Q: What does DFT-LDA give for InAlSe3 (R32) (remark: doubtful: the gap is so narrow that the bands may be crossed or inverted)?
A: The calculated bandgap energy is 0.07 eV.

Q: What does WC give for Sc2BiAlO6 (R3) (+2% uniaxial strain along [0001], other dimensions held)?
A: The calculated bandgap energy is 2.54 eV.

Task: estimate the MS2 result for CuNi4AlSe8 (F-43m).
Answer: calculated bandgap energy 0.00 eV

Task: estimate the HSEsol result for TiSnSi2O8 (P3).
Answer: calculated bandgap energy 5.32 eV

Task: estimate the DFT (PBEsol) result for Pt3Zn3SiSn (Amm2).
Answer: calculated bandgap energy 0.00 eV

Q: What does DFT-LDA give for Mo4S5Te3 (Pm) (+3% uniaxial strain along [010]) (remark: doubtful: the gap is so narrow that the bands may be crossed or inverted)?
A: The calculated bandgap energy is 0.10 eV.

Task: estimate the PBE0@PBE result for Ga2AlPAs2 (Imm2).
Answer: calculated bandgap energy 2.43 eV

Task: estimate the PBE+D3 result for Hg (P6/mmm) (+1.6% uniaxial strain along [0001]).
Answer: calculated bandgap energy 0.00 eV
In experiments on unstrained Hg (solid), the band gap is 0 eV (a metal, no gap).

Task: estimate the r²SCAN+SOC result for LuOs3B2 (P6/mmm) (-1.6% biaxial strain in the (10-10) plane).
Answer: calculated bandgap energy 0.00 eV
In the lab, unstrained LuOs3B2 (P6/mmm) shows a band gap of 0 eV (a metal, no gap).

Q: What does r2SCAN meta-GGA give for Ti2CSi (Pmm2) (+2.4% biaxial strain in the (001) plane)?
A: The calculated bandgap energy is 0.00 eV.

Task: estimate the optB86b-vdW result for a two-dimensional crystal of Ta3SnS8.
Answer: calculated bandgap energy 0.00 eV

Q: What does DFT (PBE) give for rock-salt scandium monocarbide?
A: The calculated bandgap energy is 0.00 eV.
In the lab, it shows a band gap of 0 eV (a metal, no gap).

Task: estimate the DFT (PBEsol) result for a two-dimensional crystal of VOBr (vanadium(III) oxybromide).
Answer: calculated bandgap energy 0.00 eV

Q: What does HSE06@PBE give for a two-dimensional crystal of PbSn3O4?
A: The calculated bandgap energy is 3.45 eV.

Q: What does PBE0 give for Ge3N4 (germanium(IV) nitride) (I-43d)?
A: The calculated bandgap energy is 4.16 eV.

Task: estimate the DFT (PBE) result for LiTi8O13 (R-3) (at 4 GPa).
Answer: calculated bandgap energy 0.00 eV

Task: estimate the r2SCAN meta-GGA result for CuZn2ScSe4 (I-42m) (-3% biaxial strain in the (001) plane).
Answer: calculated bandgap energy 1.46 eV

Q: What does LAK give for Pt2Co3Ni3 (P4mm)?
A: The calculated bandgap energy is 0.00 eV.

Task: estimate the DFT (PBEsol) result for PtPd2NiSi4 (Pm) (+3% biaxial strain in the (001) plane).
Answer: calculated bandgap energy 0.00 eV

Q: What does HSE06@PBE give for Al8AsP3Sb4 (R3m) (+3% uniaxial strain along [11-20])?
A: The calculated bandgap energy is 0.81 eV.

Task: estimate the MS2 result for Cs3LaBr6 (Fm-3m).
Answer: calculated bandgap energy 4.74 eV

Q: What does DFT (PBEsol) give for In6Se7 (P2_1/m) (at 2 GPa)?
A: The calculated bandgap energy is 0.00 eV.
When In6Se7 (P21/m) at ambient pressure is measured, the band gap is 0.52 eV (thermal activation of intrinsic conductivity).

Q: What does DFT (PBE) give for TaNb3C3 (R3m) (+1.5% biaxial strain in the (0001) plane)?
A: The calculated bandgap energy is 0.00 eV.

Task: estimate the GW (G0W0@PBE) result for rock-salt CsBr (Fm-3m) (at 1 GPa).
Answer: calculated bandgap energy 7.01 eV
Experiment gives CsBr (Pm-3m) at ambient pressure a band gap of 7.3 eV.